| Compound | Space group | Case | Theory | Remark | Result | expt. |
|---|---|---|---|---|---|---|
| TaV3C | Pnma | - | PBEsol | - | bulk elastic modulus 251 GPa | - |
| columbite CdTa2O6 | - | face: (1 1 0) | r2SCAN | - | ΔG_O* − ΔG_OH* 2.78 eV; ΔG_OH* 1.37 eV | - |
| Fe11Ru5 | P4/mmm | - | r2SCAN | - | rigidity modulus 95 GPa; Young's modulus 247 GPa | - |
| In2Ge2O7 | P21/c | - | r2SCAN | - | optical dielectric constant calculated with r2SCAN 3.64 | - |
| VMo3 | Fm-3m | - | PBEsol | - | ρ 9.57 g/cm^3; formation energy ΔE_cp relative to the most competing phases 3 meV per atom; DOS at E_F 0.53 per eV per atom | - |
| CaTiF5 | C2/c | - | r2SCAN | - | rigidity modulus 31 GPa; Young's modulus 82 GPa | - |
| Fe5In3Si2 | Cmcm | - | r2SCAN | - | V/N 15.3 A^3/atom | - |
| SnI4 | P21/c | - | r²SCAN+rVV10 | - | rigidity modulus 5 GPa; Young's modulus 13 GPa | - |
| Ca2TiO4 | P4122 | - | HSE06 | - | calculated direct band gap 4.95 eV; ρ 3.38 g/cm^3; formation energy ΔE_cp relative to the most competing phases 69 meV per atom | - |
| (111) TaWB surface | Cmcm | - | r2SCAN | - | surface formation energy 3.36 J m-2 | - |
| Mn7ZnN2 | P4/mmm | - | r2SCAN | - | lowest energy change on exchanging the positions of two dissimilar atoms 0.38 eV | - |
| FeMo7(P2O7)8 | P-1 | - | r²SCAN+U | - | formation energy per atom -2.32 eV per atom | - |
| AgCuZnSnTe4 | I-4 | neutral Cu vacancy | r²SCAN+rVV10 | - | total magnetic moment change ΔM upon vacancy formation 0.00 Bohr magnetons | - |
| (100) Cu3Au-type PtCu3 surface | - | - | r2SCAN | - | surface formation energy 1.91 J m-2 | - |
| In5Si | Cmmm | - | r2SCAN | - | V/N 25.0 A^3/atom | - |
| Cu2GeTe2S | Cc | - | r2SCAN | - | V/N 23.8 A^3/atom | - |
| fergusonite SmNbO4 | - | - | HSE06 | 4f levels left out | calculated energy gap 5.20 eV | band gap = 4.95 eV (monoclinic fergusonite, powder, UV-vis diffuse reflectance) |
| Zn7Fe4Sn(PO4)8 | P1 | - | r²SCAN+U | - | ρ 4.03 g/cm^3; formation energy ΔE_cp relative to the most competing phases 38 meV per atom | - |
| MgCr2Se4 | Fd-3m | - | HSE06 | - | calculated direct band gap 2.11 eV; calculated band gap in the presence of spin-orbit coupling 1.42 eV | - |
| (130) RbGdHgS3 surface | Cmcm | - | r²SCAN+rVV10 | - | surface formation energy 0.43 J m-2 | - |
| Sc2Co2Al | Immm | - | r2SCAN | - | ρ 4.93 g/cm^3; formation energy ΔE_cp relative to the most competing phases 38 meV per atom; crystal binding energy relative to isolated atoms 4.58 eV per atom; DOS at E_F 0.57 per eV per atom | - |
| Y4ScN4 | I4/m | - | r2SCAN | - | rigidity modulus 101 GPa; Young's modulus 242 GPa | - |
| 2H-NbTe2 | - | - | r²SCAN+rVV10 | the magnetic order is undecided | largest atomic magnetic moment 0.59 Bohr magnetons; saturation magnetic polarisation J_s 0.00 T; magnitude of the spin polarisation of the Fermi-level density of states 0.00 %; min(E_non-FM) − E_FM -1 meV per magnetic atom | - |
| Y2Rh2Zn | Immm | - | r²SCAN+rVV10 | - | rigidity modulus 37 GPa; Young's modulus 101 GPa | - |